Computed values

crystal & space group & case & functional & remark & result & measured \\
\hline
tetragonal O5SSc2Sr3 & P4/mmm & - & HSE & - & theoretical direct band gap 4.673 eV & - \\
MgCdZnO3 & P3m1 & -1% biaxial strain in the (0001) plane & PET-MAD-S 1.6 (machine-learned potential) & - & atomic volume 13 A^3/atom & - \\
rock-salt AgCl & - & - & HSE06+BSE & - & Eb (lowest direct exciton) 0.505 eV & exciton binding energy 30 meV \\
B2AsSb & P-4m2 & +3% shear strain between [100] and [001] & GW (G₀W₀@HSE06) & - & theoretical bandgap energy 1.4 eV & - \\
monoclinic BiKLiRb & P2_1/m & - & SCAN & - & hole conductivity effective mass (directional harmonic mean) 2.360 m_0; mixing energy relative to Rb2LiBi and K2LiBi in the Cmcm structure 0.412 meV/atom & - \\
monoclinic BiSSbSe2 & Cm & - & HSE06+D3(BJ) & - & theoretical bandgap energy 0.8 eV & - \\
tetragonal Be2STe & I-42d & +3.6% biaxial strain in the (001) plane & DD-RSH-CAM & - & theoretical bandgap energy 3.0 eV & - \\
tetragonal AsO5Ta & P4/nmm & -1.2% uniaxial strain along [110] & r²SCAN & - & energy difference ΔE with respect to the unstrained lattice 0.917 meV/atom; uniaxial stress (tension positive) -1.907 GPa & - \\
tetragonal CaPt2Y & P4/mmm & - & HSE & - & Debye temperature derived from elastic moduli 226.4 K & - \\
orthorhombic BV & Pnma & - & LDA (VWN) & - & theoretical bandgap energy 0.0 eV & BV (Cmcm): band gap 0 eV (metallic, no gap) \\
tetragonal Nb2VW3 & P4/mmm & - & GGA-PBEsol & - & atomic volume 16 A^3/atom & - \\
tetragonal Cu2RuTi & P4/mmm & - & GGA-PBEsol & - & compression modulus 200 GPa & - \\
SnGeSSe & R3m & - & SCAN+rVV10 & - & atomic volume 24 A^3/atom & - \\
Au3Rh & Pm-3m & - & HSE & doubtful & near-Fermi-level density of states (DOS, window half-width ≈ 0.2 eV) 0.660 states/eV per atom & - \\
tetragonal InNdOSe2 & P4/nmm & at 4.5 GPa & GGA-PBEsol & - & magnetic moment 0.6 Bohr magnetons per atom & - \\
MnGaGe & P4/nmm & -3.6% biaxial strain in the (100) plane, other dimensions held & r²SCAN & - & magnetic moment 0.9 Bohr magnetons per atom & unstrained MnGaGe (Cu2Sb type, P4/nmm): saturation moment per atom 0.553 μB \\
rock-salt BaO & Fm-3m & +0.5% biaxial strain in the (001) plane & r²SCAN & doubtful: two programs disagree under PBEsol & frequency of the lowest Γ-point optical mode (negative values denote imaginary frequencies) 91.97 cm-1 & - \\
cubic F6GeSr & Fm-3m & +2.4% biaxial strain in the (111) plane & HSE & - & atomic volume 19 A^3/atom & - \\
trigonal Ni2P2Zr & P-3m1 & - & GGA-PBEsol & - & ρ(300 K) 18 μΩ-cm & - \\
triclinic BiBrCl5HgRb & P1 & - & GGA-PBEsol & - & one-third of the trace of the high-frequency dielectric tensor 3.359; polarization-averaged long-wavelength refractive index 1.833 & - \\
monoclinic Ba2O7Sb2 & C2/m & - & GGA-PBEsol & - & theoretical bandgap energy 2.4 eV & - \\
tetragonal AuCa2Mg & P4/mmm & - & r²SCAN & - & atomic volume 26 A^3/atom & - \\
tetragonal HfSnZr & P4/nmm & - & r²SCAN & - & c-axis resistivity–mean free path product 55.72 10⁻¹⁶ Ω m² & - \\
tetragonal Cu2GaInSe4 & I-42m & - & r²SCAN & without LO-TO splitting & top zone-centre optical mode 251 cm-1 & - \\
monoclinic BaCu4O6Pb & C2/m & - & HSE & - & Debye temperature derived from elastic moduli 344.4 K & - \\
monoclinic NaNiO2 & P2_1/c & - & BEEF-vdW & - & atomic volume 10 A^3/atom & NaNiO2 (C2/m): volume 9.98 Å³/atom (diffraction) \\
trigonal Al4AsB2Sb5 & P3m1 & +6.75% shear strain between [0001] and [1-100] & HSE & - & theoretical bandgap energy 0.4 eV & - \\
orthorhombic HfNi5 & Cmmm & +1.5% biaxial strain in the (100) plane & GGA-PBEsol & - & energy difference ΔE with respect to the unstrained lattice 4.028 meV/atom; average in-plane normal stress (+ tensile, − compressive) 3.361 GPa & - \\
orthorhombic F6NO2Ru & Cmmm & at 3 GPa & rVV10 & doubtful: it relaxed to a cell whose proportions differ from the given one's by over 8% & magnetic moment 0.3 Bohr magnetons per atom & - \\
monoclinic MoS4Sn & Cm & - & rVV10 & - & near-Fermi-level density of states (DOS, window half-width ≈ 0.2 eV) 0.357 states/eV per atom; arithmetic mean of the Voigt and Reuss shear moduli 17.71 GPa; Young's modulus (Voigt–Reuss–Hill average) 45.72 GPa; Poisson's ratio (Voigt–Reuss–Hill average) 0.290 & - \\
cubic MgTe & Fm-3m & - & r²SCAN & - & theoretical bandgap energy 1.0 eV & MgTe (F-43m): band gap 3.5 eV (quoted in the Experimental column of Table 1) \\
trigonal AlAs3Ga2 & P3m1 & +3.6% biaxial strain in the (0001) plane & HSE & - & theoretical bandgap energy 0.9 eV & - \\